At the GGA-PBEsol level, orthorhombic ordered PbS0.75Te0.25 in No. 38 shows an enthalpy of formation of -0.48 eV/atom.
At the PET-OMat-S (machine-learned potential) level, monoclinic GaInN4Sc2 in No. 8 shows an enthalpy of formation of -0.87 eV/atom.
According to AM05, tetragonal As4HgMgSi2 in No. 82 has an enthalpy of formation of -0.15 eV/atom.
At the GGA-PBEsol level, tetragonal BaCaLa4Mg6 in No. 139 shows an enthalpy of formation of -0.08 eV/atom.
According to r²SCAN, monoclinic Mg2O2S2Zr in No. 8 has an enthalpy of formation of -2.35 eV/atom.
According to HSE06, orthorhombic CHf3N3Zr in No. 47 (remark: doubtful: it includes the strain energy of another functional's geometry) has an enthalpy of formation of -1.75 eV/atom.
At the r²SCAN level, monoclinic Cu2OSe in No. 9 shows an enthalpy of formation of -0.33 eV/atom.
According to GGA-PBEsol, monoclinic CuF6GaNa2 in No. 12 has an enthalpy of formation of -2.34 eV/atom.
At the GGA-PBEsol level, triclinic AsGeSb3SiZn2 in No. 1 shows an enthalpy of formation of 0.00 eV/atom.
At the GGA-PBEsol level, InAl3P3Sb in P3m1 shows an enthalpy of formation of -0.31 eV/atom.
At the LDA level, tetragonal SiTiZr in No. 139 shows an enthalpy of formation of -0.84 eV/atom.
According to LDA, LiTaO3 in Cmmm (remark: doubtful: it includes the strain energy of another functional's geometry) has an enthalpy of formation of -2.85 eV/atom. Experimentally, LiTaO3 (rhombohedral, R3c) has a formation enthalpy of -1416 kJ/mol (powder, 298 K, oxide melt solution calorimetry with thermochemical cycle).
According to r2SCAN+SOC, orthorhombic Mo5Ti3 in No. 65 has an enthalpy of formation of -0.07 eV/atom.
At the HSE06 level, tetragonal RuSiV in No. 107 (remark: doubtful: it includes the strain energy of another functional's geometry) shows an enthalpy of formation of -0.59 eV/atom.
According to rSCAN, rhombohedral ordered Sn1.5Ge1.5Pb in No. 160 (remark: doubtful: it includes the strain energy of another functional's geometry) has an enthalpy of formation of 0.13 eV/atom.
At the RPA@r2SCAN level, cubic AlAuHf in No. 216 shows an enthalpy of formation of -0.50 eV/atom.
According to HSE06, tetragonal AgGeV in No. 129 has an enthalpy of formation of 0.08 eV/atom.
According to r²SCAN, orthorhombic P2S2Se in No. 71 has an enthalpy of formation of 0.18 eV/atom.
At the LDA level, tetragonal AlGeRe in No. 129 (remark: doubtful: it includes the strain energy of another functional's geometry) shows an enthalpy of formation of -0.23 eV/atom.
According to HSE06, AgInTe2 in I-42d has an enthalpy of formation of -0.42 eV/atom. In the lab, it shows a formation enthalpy of -123 kJ/mol.
At the GGA-PBEsol level, orthorhombic GeO4Ti in No. 20 shows an enthalpy of formation of -2.37 eV/atom.
At the rSCAN level, tetragonal GeRu4Zn2Zr in No. 123 shows an enthalpy of formation of -0.29 eV/atom.
At the HSE06 level, orthorhombic AuLaOS in No. 67 shows an enthalpy of formation of -2.11 eV/atom.
According to PBEsol+D3(BJ), KSr2O6I in R-3 has an enthalpy of formation of -1.99 eV/atom.
According to r²SCAN, tetragonal Mg5Ni in No. 123 has an enthalpy of formation of -0.03 eV/atom.
At the HSE06 level, tetragonal ordered Mg0.2Hg0.8Se in No. 82 shows an enthalpy of formation of -0.53 eV/atom.
At the LDA level, Sr2HfZrO6 in I4/m (remark: doubtful: it includes the strain energy of another functional's geometry) shows an enthalpy of formation of -3.75 eV/atom.
At the AM05 level, hexagonal AlHfNiPd in No. 186 shows an enthalpy of formation of -0.72 eV/atom.
At the SevenNet-l3i5 (machine-learned potential) level, Li2ScRhO4 in P2/m shows an enthalpy of formation of -2.10 eV/atom.
According to PET-OMat-S (machine-learned potential), tetragonal Be2CdSe4Zn in No. 82 has an enthalpy of formation of -0.71 eV/atom.
According to r²SCAN, tetragonal Ba2Ga in No. 139 has an enthalpy of formation of -0.32 eV/atom.
According to PET-OMAD-S (machine-learned potential), tetragonal AgCd2Nb in No. 123 has an enthalpy of formation of 0.04 eV/atom.